vdW-DF-cx predicts that FeOCl (Pmmn) (remark: in its own antiferromagnetic order) has a net spin moment of 0.00 μB/atom.

HSE06 predicts that Zr2Co (I4/mcm) (remark: in its own antiferromagnetic order) has a net spin moment of 0.00 μB/atom.

vdW-DF-cx gives B27-TiB a net spin moment of 0.00 μB/atom.

r²SCAN+D4 predicts that TaCl3 (C2/m) has a net spin moment of 0.00 μB/atom.

r²SCANh gives WAl4 (Cm) a net spin moment of 0.03 μB/atom.

BLYP predicts that MgCu2-type HfMo2 has a net spin moment of 0.00 μB/atom.

vdW-DF2 gives C40 NbSi2 a net spin moment of 0.00 μB/atom.

vdW-DF2 predicts that B2 RuAl (Pm-3m) has a net spin moment of 0.00 μB/atom.

r²SCANh predicts that Y3Fe5O12 garnet has a net spin moment of 0.25 μB/atom. Experiment gives it a saturation moment per atom of 0.25 μB (garnet, single crystal, 5.5 K, vibrating sample magnetometry).

vdW-DF3-opt2 gives GdB6 (Pm-3m) (remark: in its own antiferromagnetic order) a net spin moment of 0.00 μB/atom.

HSEsol predicts that Cr3B4 (Immm) (remark: in its own antiferromagnetic order) has a net spin moment of 0.00 μB/atom.

PBE0 gives B2 RuGa (Pm-3m) a net spin moment of 0.00 μB/atom.

HSEsol gives Pt2B (P63/mmc) a net spin moment of 0.05 μB/atom.

PBE+U gives inverse spinel Fe2TiO4 (Imma) a net spin moment of 0.00 μB/atom. Experimentally, Fe2TiO4 (spinel, Fd-3m) has a saturation moment per atom of 0.0514 μB.

RPBE predicts that rutile-type CoF2 (remark: in its own antiferromagnetic order) has a net spin moment of 0.00 μB/atom.

optB86b-vdW predicts that calcite-type FeBO3 (R-3c) (remark: in its own antiferromagnetic order) has a net spin moment of 0.00 μB/atom.

B3LYP predicts that CuSO4 (Pnma) (remark: in its own antiferromagnetic order) has a net spin moment of 0.00 μB/atom.

SCAN gives rock-salt MnO (Fm-3m) (remark: in its own antiferromagnetic order) a net spin moment of 0.00 μB/atom.

HSEsol predicts that NaYbS2 (R-3m) (remark: in its own antiferromagnetic order) has a net spin moment of 0.00 μB/atom. In the lab, it shows a saturation moment per atom of 0.4 μB (in a saturating field, in the basal plane, high-field magnetization).

optB86b-vdW gives Gd2O3 (Ia-3) a net spin moment of 0.00 μB/atom.

revPBE gives spessartine (Mn3Al2Si3O12) (remark: in its own antiferromagnetic order) a net spin moment of 0.00 μB/atom.

LAK predicts that GdIn3 (Pm-3m) (remark: in its own antiferromagnetic order) has a net spin moment of 0.00 μB/atom.

OFR2 gives 1T-TiTe2 a net spin moment of 0.00 μB/atom.

PBE predicts that spinel CdCr2Se4 has a net spin moment of 0.86 μB/atom. In the lab, it shows a saturation moment per atom of 0.849 μB (spinel, single crystal, 4.2 K, flux grown).

HSE06 predicts that Sm2Mn3Sb4S12 (C2/m) (remark: in its own antiferromagnetic order; 4f moments left out) has a net spin moment of 0.00 μB/atom.

PBE gives pyrite-type RhSe2 a net spin moment of 0.00 μB/atom.

vdW-DF-cx gives BaMn2P2 (I4/mmm) a net spin moment of 0.56 μB/atom.

BLYP predicts that cubic Co3O4 (remark: in its own antiferromagnetic order) has a net spin moment of 0.00 μB/atom.

LDA gives Mo2S3 (P21/m) a net spin moment of 0.00 μB/atom.

r²SCAN0 predicts that holmium orthoferrite (HoFeO3) (remark: in its own antiferromagnetic order; 4f moments left out) has a net spin moment of 0.00 μB/atom. Experimentally, it has a saturation moment per atom of 0.0082 μB (orthoferrite, in a saturating field, weak ferromagnetic moment of canted antiferromagnet).

BLYP gives β-Ti3Au a net spin moment of 0.00 μB/atom.

vdW-DF3-opt2 predicts that cubic elpasolite Cs2KMnF6 has a net spin moment of 0.40 μB/atom.